compound	space group	system	functional	remark	result	observed
Mn6FeInO2	Fm-3m	ε_biax = -2.4% in the (001) plane	PBEsol	-	mean atomic volume 11.7 Å³/atom	-
Ta2Pd3Pt3	Pmmm	-	PBEsol	-	E_f -0.65 eV/atom	-
BaNbSbO6	P312	-	LDA	-	harmonic mean of the directional hole effective masses 1.748 m_0	-
Y4CoPtPd	P2/m	-	LDA	-	calculated band-gap energy 0.00 eV	-
NbMoB2	Amm2	-	MACE-MPA-0 (machine-learned potential)	-	modulus of rigidity (Hill average) 190.4 GPa; isotropic Young's modulus in the Voigt–Reuss–Hill (VRH) scheme 478.4 GPa; Poisson's ratio (Voigt–Reuss–Hill average) 0.257; polycrystalline longitudinal elastic wave velocity v_l 8.537 km s⁻¹; polycrystalline transverse sound velocity 4.885 km s⁻¹; Θ_D (elastic) 727.6 K	-
dialuminum triselenide	I41md	-	r2SCAN	-	harmonic mean of the directional hole effective masses 0.629 m_0; modulus of rigidity (Hill average) 18.07 GPa; isotropic Young's modulus in the Voigt–Reuss–Hill (VRH) scheme 44.81 GPa; C11 73.54 GPa; C12 12.45 GPa	-
YAgTe2	C2/m	-	HSE06	-	calculated smallest valence-to-conduction band gap at the same k-point 1.752 eV	-
Pd6Cd	R-3	-	PBEsol	-	D(E) averaged from about 0.2 eV below to about 0.2 eV above E_F 1.009 states/eV per atom	-
Co2Pt2Ni3	R-3m	-1.2% [1-100] uniaxial strain	EAM (force field)	-	energy difference ΔE with respect to the unstrained lattice 0.863 meV atom⁻¹; applied uniaxial stress (σ > 0 for tension) -1.919 GPa	-
LaNaSeSO8	P3m1	-	SevenNet-l3i5 (machine-learned potential)	-	E_f -1.77 eV/atom	-
In3Al3P4As2	P3m1	-	PBEsol+D3	-	electron band mass 0.09 m_0	-
Sc4CoAg3	P4/mmm	+1.2% [001] uniaxial strain	EV93	-	D(E) averaged from about 0.2 eV below to about 0.2 eV above E_F 0.817 states/eV per atom; spin polarization near E_F 1.88 %; highest spin moment of any atom 0.968 μ_B	-
TmCuGe	P63mc	-	SevenNet-l3i5 (machine-learned potential)	-	E_f -0.69 eV/atom	-
CoPtAs	P4/nmm	-	PBEsol+SOC	-	D(E) averaged from about 0.2 eV below to about 0.2 eV above E_F 0.310 states/eV per atom	-
V5CoSi2	P-4m2	-	r2SCAN	-	bulk modulus B 218 GPa	-
Be3CdS4	P-43m	-	PET-OMat-S (machine-learned potential)	-	mean atomic volume 17.1 Å³/atom	-
CI4	I-42m	-0.8% uniaxial strain along [110]	B3LYP	-	calculated smallest valence-to-conduction band gap at the same k-point 2.405 eV	-
Bi2OS2	P4/nmm	ε_biax = -2.25% in the (001) plane	rev-vdW-DF2	-	electron band mass 0.22 m_0	-
BaSrAgSb	F-43m	on the lattice of BaSrAgBi	AM05	-	calculated band-gap energy 0.16 eV	-
B19 VPt	-	10 GPa	mBEEF	-	mean atomic volume 13.2 Å³/atom	VPt (P4/mmm) at ambient pressure: volume = 14.08 Å³/atom (diffraction)
HfZrTi2Te8	P2/m	-1.5% uniaxial strain along [100]	rev-vdW-DF2	-	mean atomic volume 28.0 Å³/atom	-
MoMnNi6	P-6m2	-	r2SCAN	-	E_f -0.08 eV/atom	-
AgRhSe2	R-3m	-	LDA	-	softest optical mode frequency at q = 0 (negative if unstable) 59.84 cm^-1	-
MoInO4	Cmmm	-	MS2	doubtful: it includes the strain energy of another functional's geometry	E_f -1.88 eV/atom	-